Simulation summary

silver selenite (space group No. 14), NSP calculation
functional: r2SCAN+rVV10
V/N: 14.1 Å^3/atom
lab value: Ag2SeO3 (P21/c): volume = 14.53 Å³/atom (diffraction)

MoMn2C (space group No. 20)
functional: DFT-r2SCAN
V/N: 12.0 Å^3/atom